Computed values

| Crystal | Space group | Case | Method | Cell volume per atom [Å³ per atom] | experimental value |
|---|---|---|---|---|---|
| orthorhombic ordered Hf₀.₇₅Zr₀.₂₅N | Cmmm | at 3 GPa | PET-MAD-S 1.6 (machine-learned potential) | 11.6 | - |
| tetragonal Pt₅Rh₃ | I4/mmm | +0.5% biaxial strain in the (001) plane | GGA-PBEsol | 14.5 | - |
| PtNi3Ga4 | R3 | - | MACE-MPA-0 (machine-learned potential) | 13.4 | - |
| CuAu-ordered GaAlN2 | P-4m2 | -1% uniaxial strain along [001] | PET-OMat-S (machine-learned potential) | 11.2 | - |
| h-boron nitride | - | - | rev-vdW-DF2 | 8.9 | volume 9.04 Å³/atom (diffraction) |
| orthorhombic ordered Ta₀.₅Nb₀.₅P | Pmm2 | -1% uniaxial strain along [100] | GGA-PBEsol | 15.4 | - |
| orthorhombic RbLuTi₂O₆ | Amm2 | - | PBEsol+U | 11.9 | - |
| rhombohedral LiMg | R3̄m | - | vdW-DF-cx | 21.3 | - |
| SnMoS2Se2 | P3m1 | - | PBE+D3(BJ) | 20.7 | - |
| WS2 | P63/mmc | +1% biaxial strain in the (0001) plane | GFN1-xTB (tight binding) | 17.4 | unstrained WS2 (P63/mmc): volume 17.68 Å³/atom (diffraction) |
| ScInN2 | R-3m | +1.5% uniaxial strain along [0001] | PET-MAD-S 1.6 (machine-learned potential) | 12.0 | - |
| monoclinic ordered GaP₀.₅As₀.₅ | Cm | - | GFN1-xTB (tight binding) | 23.2 | - |
| monoclinic YGa₂AlN₄ | Pm | - | DFT-LDA | 12.4 | - |
| tetragonal ordered Sr₀.₅Ba₀.₅HfO₃ | P4/mmm | - | MACE-MPA-0 (machine-learned potential) | 14.5 | - |
| monoclinic RuNiCu₂ | Cm | -2% biaxial strain in the (100) plane | PET-OMat-S (machine-learned potential) | 11.9 | - |
| InSn | P63/mmc | -1% biaxial strain in the (11-20) plane | GGA-PBEsol | 28.0 | - |
| tetragonal ordered Zn₀.₅Mg₀.₅O | P4/nmm | - | MACE-MPA-0 (machine-learned potential) | 15.1 | - |
| antiperovskite Fe₃GaN | - | spins ferromagnetic | GGA-PBE | 10.9 | - |
| SrZrO3 | Pnma | +1.5% uniaxial strain along [010] | rev-vdW-DF2 | 14.2 | unstrained SrZrO3 (Pnma): volume 13.79 Å³/atom (diffraction) |
| tetragonal PbAl₂HfO₆ | P4/mmm | - | DFT-LDA | 9.8 | - |
| AuCuGa2O4 | P-6m2 | at 9 GPa | GGA-PBEsol | 10.9 | - |
| tetragonal La₂ScAlO₆ | P4/mmm | - | GGA-PBE | 12.2 | - |
| rock-salt strontium monosulfide | - | - | GGA-PBE | 27.8 | volume 27.14 Å³/atom (diffraction) |
| trigonal ZrMoCN | P3̄m1 | -1.5% biaxial strain in the (0001) plane | PET-MAD-S 1.6 (machine-learned potential) | 11.5 | - |
| MAX-phase Mo₂GaC | - | -1.2% biaxial strain in the (11-20) plane | r²SCAN | 13.1 | - |
| zinc-blende tin monocarbide | F4̄3m | - | SevenNet-0 (machine-learned potential) | 16.4 | - |
| Hf3NbSe8 | Pm-3m | at 4.5 GPa | r²SCAN | 21.8 | - |
| orthorhombic NbWCAs | Pmma | - | r²SCAN | 14.3 | - |
| hexagonal Ti₆AlSiC₄ | P6̄m2 | -3% uniaxial strain along [11-20] | PET-OMAD-S (machine-learned potential) | 11.9 | - |
| tetragonal ordered In₀.₁₂₅Ga₀.₆₂₅Al₀.₂₅N | I4̄m2 | +1% biaxial strain in the (001) plane | MACE-MPA-0+D3(BJ) (machine-learned potential) | 11.7 | - |
| orthorhombic TiTa₂NbSi₈ | Pmm2 | - | GGA-PBE | 14.9 | - |
| orthorhombic In₂NP | Pmc2₁ | -2% uniaxial strain along [100] | GGA-PBEsol | 19.8 | - |